Q: What does r2SCAN+U give for Bi25FeO39 (P1)?
A: The rigidity modulus is 31 GPa and the elastic modulus (E) is 77 GPa.

Q: What does r²SCAN give for Ba3AgBi4O12 (Im-3m)?
A: The magnetic moment is 0.00 μ_B/atom.

Task: estimate the r²SCAN result for Cs2TlCdGaTe4 (P2_12_12_1) (temperature: 300).
Answer: lattice contribution to the thermal conductivity at 300 K, maximized over direction (Boltzmann equation, r2SCAN functional) 0.25 W/(m·K), Tr(κ_L)/3 of the isotopically pure material at 300 K (BTE, r2SCAN functional) 0.19 W/(m·K), τ_4ph⁻¹/τ_tot⁻¹ for heat-carrying modes (r2SCAN-BTE, T = 300 K) 14.1 %, Λ at κ_cum/κ_L = 0.5 (r2SCAN phonon BTE, 300 K) 11.9 nm, lattice contribution to the thermal conductivity along a at 300 K (Boltzmann transport, r2SCAN functional) 0.16 W/(m·K) and κ_L along b at 300 K (r2SCAN, phonon BTE) 0.25 W/(m·K)

Q: What does r2SCAN with the gap of HSE06, with independent particles give for Li2In2AlGe2As (Imm2) (gap: HSE06, wavelength: 365, period: 100, width: 30, height: 150)?
A: The 365 nm refractive index (RI) of the film is 4.09 and the k (film, λ = 365 nm) is 2.42.

Task: estimate the r²SCAN result for yttrium oxytelluride (C2/c).
Answer: atomic volume 19.4 Å3/atom

Task: estimate the r²SCAN result for Sr18NiTi6Ge2O36 (Fmmm).
Answer: total (electronic + ionic) dielectric constant 29.1

Q: What does r²SCAN give for CaAgI3(100) surface (C2/c)?
A: The E_vac − E_VBM is 6.49 eV.

Task: estimate the Meep, on r2SCAN+U with the gap of HSE06 result for LiCuO2 (P21/c).
Answer: ER of the wire-grid polarizer (WGP) at 248 nm 18.5 dB and wire grid polarizer transmission (248 nm) 47 %

In the lab, Zr2S3 (cubic) shows a density of 4.29 g/cm³ (theoretical density).
Task: estimate the r2SCAN+rVV10 result for Zr2S3 (R-3m).
Answer: mass density 4.47 g/cc, energy relative to competing phases 130 meV/atom, cohesive energy of the solid 6.00 eV/atom and density of states at the Fermi level 0.28 per eV per atom

Q: What does r²SCAN give for Heusler ScPt2Sn?
A: The mass density is 12.98 g/cc, the energy relative to competing phases is 97 meV/atom, the cohesive energy of the solid is 5.59 eV/atom and the density of states at the Fermi level is 0.47 per eV per atom.

Task: estimate the the Bethe-Salpeter equation (on r2SCAN's bands) result for scandium pyrosilicate (P4_32_12) (gap: G0W0).
Answer: lowest singlet exciton binding energy from the Bethe–Salpeter equation 1.220 eV, splitting between the lowest singlet and the lowest bright exciton 41 meV, splitting between the lowest singlet and the first non-dark singlet 0.000 meV and E(S_1) − E(T_1) 176.1 meV

Q: What does r²SCAN give for Ta5ZnGe2 (I4/mcm)?
A: The bulk elastic modulus is 205 GPa.

Q: What does G₀W₀@r2SCAN give for BOF (Pbca)?
A: The calculated minimum direct band gap (G0W0+SOC) is 13.41 eV and the calculated direct QP gap minus fundamental QP gap (G_0W_0, SOC included) is 0.00 eV.

Task: estimate the r²SCAN result for Mo4SiO8 (F-43m) (gap: own, wavelength: 589, thickness: 500).
Answer: calculated optical absorption edge minus bandgap 0.30 eV, index of refraction at 589 nm 4.04 and optical birefringence at 589 nm 0.000

Q: What does r2SCAN+rVV10 give for the (111) surface of Zr6PbTe (Pm-3)?
A: The E_vac − E_F is 3.51 eV.

Q: What does Boltzmann equation in PET-MAD, on a structure that the potential relaxed and DFT didn't give for Pt15Sn14S18 (R3) (temperature: 300)?
A: The wave-like tunneling fraction of κ_L at 300 K from the Boltzmann transport equation with a machine learning potential is 6.37 %, the 4-phonon scattering normalised by total scattering for heat-transporting modes at 300 K (phonon Boltzmann equation, MLFF) is 4.6 %, the MLIP-BTE mean free path Λ_50 at 50% thermal conductivity accumulation at 300 K is 66.6 nm, the κ_L along a at 300 K (MLIP, BTE) is 2.22 W/(m·K), the b-axis lattice thermal conductivity at 300 K (machine-learned interatomic potential, phonon BTE) is 2.22 W/(m·K) and the κ_L along c at 300 K (MLIP-BTE) is 2.28 W/(m·K).

Task: estimate the r²SCAN result for W2Tc5Ge2 (Cmcm).
Answer: maximum local magnetic moment 1.40 μB, magnetization 0.00 T, spin polarization ratio at the Fermi energy (absolute value) 0.00 % and energetic preference for ferromagnetism over the lowest-lying alternative ordering -83 meV per magnetic atom

Q: What does HSE06 give for HgGa2SiSb4 (I-42m)?
A: The calculated VBM–CBM gap is 0.36 eV.

Task: estimate the r²SCAN result for Sc2WB6(10-12) surface (P6_3/mmc).
Answer: specific surface energy 3.10 J/m²

Task: estimate the r²SCAN result for Li2Ge3B12(210) surface (P4_2/mmc).
Answer: E_vac − E_F 3.93 eV

Q: What does r2SCAN+U give for LaCr3O6 (Pnma)?
A: The mass density is 5.79 g/cc and the energy relative to competing phases is 53 meV/atom.

As measured, CaTiO3 (Pnma) has an electronic permittivity of 5.7 (single crystal, infrared reflectivity fit).
Task: estimate the r²SCAN result for calcium titanium trioxide (Pna2_1).
Answer: high-frequency dielectric constant ε_∞ (r2SCAN) 5.33

Q: What does HSE06 give for Cu3GeTa3O11 (R-3c) (temperature: 300)?
A: The c-axis κ_l at T = 300 K obtained by solving the BTE at the HSE06 level is 2.85 W/(m·K).

Q: What does HSE06 give for K2AuAl3Te6 (C2/c)?
A: The calculated VBM–CBM gap is 2.42 eV.

Q: What does r²SCAN give for NbTeS4 (P21/c)?
A: The calculated VBM–CBM gap is 0.00 eV.

Q: What does r2SCAN+rVV10 give for Rb2ZrAs2 (Ibam)?
A: The total (electronic + ionic) dielectric constant is 12.1.

Task: estimate the PBEsol result for PaSn4(101) surface (I4/m).
Answer: specific surface energy 0.85 J/m²

Task: estimate the r²SCAN result for the (001) surface of Sb2O(SO4)2 (P41212).
Answer: specific surface energy 0.15 J/m²

Q: What does r²SCAN give for tricobalt phosphide(130) surface (Cmcm)?
A: The E_vac − E_F is 4.24 eV.

As measured, SrNiO2 (Cmcm) has a volume of 14.34 Å³/atom (diffraction).
Q: What does r2SCAN+U give for SrNiO2 (Cmcm)?
A: The atomic volume is 13.8 Å3/atom.

Task: estimate the r²SCAN result for Sc9Re12Ru8N6 (P312).
Answer: atomic volume 13.9 Å3/atom

Q: What does r2SCAN+rVV10 give for TbPbSn2(111) surface (P4/mmm)?
A: The specific surface energy is 0.61 J/m².